Simulation summary

## Fe2TiAl (space group Fm-3m)
r2SCAN results
energy of formation: -0.26 eV/atom

## GdYAl (space group Pnma, no. 62)
r2SCAN results
energy of formation: -0.33 eV/atom

## OsSbS (space group P21/c)
r2SCAN+rVV10 results
energy of formation: -0.35 eV/atom

## Bi3Se4 (space group R-3m, no. 166)
r2SCAN+rVV10 results
energy of formation: -0.34 eV/atom
observed: formation enthalpy -204.5 kJ/mol, or -0.3028 eV/atom (powder, 298 K, EMF of concentration cells)

## Pb4Bi (space group R-3m, no. 166)
r2SCAN results
energy of formation: 0.05 eV/atom

## Cu3Au-type VIr3
PBEsol results
energy of formation: -0.49 eV/atom

## La7ErNb24O72 (space group P1, no. 1)
r2SCAN results
energy of formation: -3.12 eV/atom

## Cd4BeTe5 (space group I-4, no. 82)
vdW-DF3-opt2 results
energy of formation: -0.36 eV/atom